Simulation summary

Q: What does PET-MAD-S 1.6 (machine-learned potential) give for Sc2ZrN2 (R-3m)?
A: The bulk elastic modulus is 121 GPa.

Task: estimate the PBEsol result for ordered Cs0.5Rb0.5Li2As (Pmm2).
Answer: bulk elastic modulus 20 GPa

Q: What does PBEsol give for HfNb2WP4 (Pmm2)?
A: The bulk elastic modulus is 201 GPa.

When CoAl (Pm-3m) is measured, the bulk modulus is 162 GPa.
Task: estimate the r2SCAN result for CsCl-type CoAl.
Answer: bulk elastic modulus 200 GPa

Q: What does PBEsol give for AgInGeTe3S (P1)?
A: The bulk elastic modulus is 26 GPa.

Task: estimate the PBEsol result for CaBiAsO6 (P312).
Answer: bulk elastic modulus 102 GPa

Q: What does HSE06 give for Zr2CuAs4 (P-4m2)?
A: The bulk elastic modulus is 113 GPa.

Task: estimate the SevenNet-0 (machine-learned potential) result for Zr2Nb2CN (P2/m).
Answer: bulk elastic modulus 166 GPa

Task: estimate the PET-MAD-S 1.6 (machine-learned potential) result for Ga2B3As3Sb2 (Imm2).
Answer: bulk elastic modulus 91 GPa

Q: What does PBEsol give for Hf4ZrRh (P4/mmm)?
A: The bulk elastic modulus is 124 GPa.

Q: What does r2SCAN give for NaFeO3 (R-3c) (remark: not the ground state)?
A: The bulk elastic modulus is 168 GPa.

Q: What does MACE-MPA-0 (machine-learned potential) give for HfV3P2 (I4mm)?
A: The bulk elastic modulus is 148 GPa.

Task: estimate the PBEsol result for Cu10CoNi (I4/mmm).
Answer: bulk elastic modulus 177 GPa

Q: What does PET-OMAD-S (machine-learned potential) give for Ti6Ga2As (P-62m)?
A: The bulk elastic modulus is 121 GPa.

Q: What does PBEsol give for Y2AgAl7 (P-4m2)?
A: The bulk elastic modulus is 81 GPa.

Q: What does PBEsol give for KAg2SbSe3S (Cm)?
A: The bulk elastic modulus is 26 GPa.